DFT results

1. monoclinic lead bismuth selenide (Pb₇Bi₄Se₁₃) (space group C2/m): r2SCAN+rVV10, corrected for spin-orbit coupling formation energy -0.46 eV per atom
2. CuP2 (space group P21/c): r2SCAN formation energy -0.17 eV per atom; vs measured: formation enthalpy = -121 kJ/mol (298.15 K)
3. monoclinic Ba₆BiB₃S₁₂ (space group P2₁/c): r2SCAN+rVV10 formation energy -1.67 eV per atom
4. NbF5 (space group C2/m): optB88-vdW formation energy -3.26 eV per atom; vs measured: formation enthalpy = -1813.8 kJ/mol (298 K)
5. wakefieldite-(Nd) (NdVO₄): B3LYP formation energy -3.31 eV per atom
6. A15 Nb₃Pb: rVV10 formation energy 0.16 eV per atom; vs measured: formation enthalpy = -41.6 kJ/mol (high-temperature direct synthesis calorimetry)
7. monoclinic barium indium oxide (BaIn₂O₄) (space group P2₁/c): r2SCAN formation energy -2.15 eV per atom
8. orthorhombic holmium cobalt oxide (HoCoO₃) (space group Pnma): r2SCANh formation energy -2.70 eV per atom
9. monoclinic CrS: vdW-DF-cx formation energy -0.58 eV per atom; vs measured: formation enthalpy = -155.6 kJ/mol (monoclinic, 298 K)
10. monoclinic cesium indium telluride (CsInTe₂) (space group C2/c): rVV10 (remark: it relaxed far from the starting structure) formation energy -0.73 eV per atom
11. Ni2SiO4 (space group Fd-3m): rVV10 formation energy -1.69 eV per atom; vs measured: formation enthalpy = -1390 kJ/mol (powder, 298.15 K)
12. hexagonal ytterbium silver germanide (YbAgGe) (space group P6̄2m): r2SCAN+rVV10 formation energy -0.59 eV per atom
13. cubic nickel silicide (Ni₃Si) (space group Pm3̄m): r2SCANh formation energy -0.43 eV per atom; vs measured: formation enthalpy = -35.5 kcal/mol (β', cubic)
14. perovskite RbCoF₃: revPBE formation energy -2.08 eV per atom
15. orthorhombic cesium copper iodide (CsCu₂I₃) (space group Cmcm): vdW-DF-cx formation energy -0.62 eV per atom
16. BaYb2CuO5 (space group Pnma): r2SCANh formation energy -2.86 eV per atom
17. K2SiO3 (space group P21/c): PET-MAD (a learned potential that was trained on r2SCAN), at its own relaxed structure and not DFT's formation energy -2.54 eV per atom; vs measured: K2SiO3 (phase not stated): formation enthalpy = -365.9 kcal/mol, or -2.644 eV/atom (298 K)
18. GdCd4O(BO3)3 (space group Cm): PBE formation energy -2.00 eV per atom
19. orthorhombic SmCrO₃: HSE06+D3 formation energy -3.14 eV per atom
20. skutterudite IrSb₃: BLYP formation energy -0.26 eV per atom; vs measured: formation enthalpy = -182 kJ/mol, or -0.4716 eV/atom (powder, high-temperature direct synthesis calorimetry)
21. argyrodite-type Ag₇AsS₆: r2SCAN+rVV10 formation energy -0.14 eV per atom; vs measured: formation enthalpy = -201.9 kJ/mol, or -0.1495 eV/atom (powder, 298 K, EMF with solid electrolyte)
22. rhombohedral rhenium chloride (ReCl₃) (space group R3̄m): BLYP (remark: it relaxed far from the starting structure) formation energy -0.78 eV per atom; vs measured: formation enthalpy = -789 kJ/mol for Re3Cl9 (hexagonal, 298 K)
23. rhombohedral thallium oxide (Tl₂O) (space group R3̄m): PET-MAD (a learned potential that was trained on r2SCAN), at its own relaxed structure and not DFT's formation energy -0.68 eV per atom; vs measured: formation enthalpy = -42.7 kcal/mol (298 K)
24. orthorhombic Fe₇C₃ (space group Pnma): PBEsol formation energy -0.02 eV per atom
25. C15 TaCo₂: BLYP formation energy -0.19 eV per atom
26. alpha-VIr: RPBE formation energy -0.53 eV per atom
27. half-Heusler NbFeSb: r2SCAN formation energy -0.25 eV per atom
28. rock-salt RbF (space group Fm-3m): PET-MAD (a learned potential that was trained on r2SCAN), at its own relaxed structure and not DFT's formation energy -2.89 eV per atom; vs measured: formation enthalpy = -553.1 kJ/mol, or -2.866 eV/atom (298 K)
29. Na2In2GeSe6 (space group Cc): optB88-vdW formation energy -0.69 eV per atom
30. delafossite CuGaO2 (space group R-3m): B3LYP formation energy -1.50 eV per atom
31. AgGaTe2 (space group I-42d): rVV10 formation energy -0.23 eV per atom; vs measured: formation enthalpy = -140.2 kJ/mol
32. orthorhombic potassium niobium sulfide (K₄Nb₂S₁₁) (space group Pca2₁): PBE0 formation energy -1.03 eV per atom